## Sc4CSeS2 [Cccm]
r2SCAN meta-GGA results
cell volume per atom: 17.3 Å³ per atom

## LiMgPdSn-type CrFeCoGe, +0.8% biaxial strain parallel to (001)
DFT (PBEsol) results
cell volume per atom: 11.2 Å³ per atom

## Pb2Hf2ZrO8 [C2/m], at 15 GPa
PET-OMat-S (machine-learned potential) results
cell volume per atom: 14.2 Å³ per atom

## RuNiCu [No. 44], at p = 5 GPa
PET-MAD-S 1.6 (machine-learned potential) results
cell volume per atom: 11.6 Å³ per atom

## Pb4SnS2Se3 [No. 166]
DFT-LDA results
cell volume per atom: 26.6 Å³ per atom

## Ce2O2Cl5 [No. 65]
SevenNet-l3i5 (machine-learned potential) results
cell volume per atom: 29.5 Å³ per atom

## Pu3Al [No. 99], +1.2% biaxial strain parallel to (001)
DFT (PBEsol) results
cell volume per atom: 19.6 Å³ per atom

## MgAu2SiTe4 [No. 121]
HSE06 hybrid DFT results
cell volume per atom: 30.5 Å³ per atom

## NiCo2CuAl4 [No. 166]
DFT (PBEsol) results
cell volume per atom: 11.8 Å³ per atom

## Be6CdHgTe8 [No. 216]
MACE-MPA-0 (machine-learned potential) results
cell volume per atom: 26.0 Å³ per atom

## CoMn2TiO6 [No. 146]
DFT (PBEsol) results
cell volume per atom: 9.6 Å³ per atom

## FePtPdNi5 [No. 123]
DFT (PBEsol) results
cell volume per atom: 11.7 Å³ per atom

## PdPt2Sb2 [R-3m], -2% uniaxial strain along [11-20]
SevenNet-0 (machine-learned potential) results
cell volume per atom: 20.4 Å³ per atom

## C6H18SSi2 [C2/c], at 4 GPa
rVV10 results
cell volume per atom: 7.9 Å³ per atom
lab value: C6H18SSi2 (C2/c) at ambient pressure: volume = 10.43 Å³/atom (100 K, diffraction)

## CaPd5AlGa [No. 107]
PET-OMat-S (machine-learned potential) results
cell volume per atom: 16.2 Å³ per atom

## Sc2AgZn [No. 51], +0.5% biaxial strain parallel to (001)
r2SCAN meta-GGA results
cell volume per atom: 19.4 Å³ per atom

## PtN2O2 [No. 166], +1.2% uniaxial deformation along [1-100]
rev-vdW-DF2 results
cell volume per atom: 13.8 Å³ per atom

## Y5CSe4 [No. 87]
MACE-MPA-0 (machine-learned potential) results
cell volume per atom: 22.8 Å³ per atom

## TaCo6Si5 [No. 65], at p = 6 GPa
r2SCAN meta-GGA results
cell volume per atom: 10.8 Å³ per atom

## Sn2Pb3Se2Te3 [No. 166]
PET-OMat-S (machine-learned potential) results
cell volume per atom: 32.2 Å³ per atom

## Sc2GeO5 [C2/c], +2% uniaxial strain along [010]
r2SCAN meta-GGA results
cell volume per atom: 12.8 Å³ per atom
lab value: unstrained Sc2GeO5 (C2/c): volume = 12.69 Å³/atom (diffraction)

## ScHf2TaC4 [No. 10]
DFT (PBEsol) results
cell volume per atom: 11.8 Å³ per atom

## ZnO2 [No. 136]
r2SCAN meta-GGA results
cell volume per atom: 10.4 Å³ per atom

## Ba3Nb2TiO9 [No. 164], at p = 5 GPa
DFT (PBEsol) results
cell volume per atom: 12.8 Å³ per atom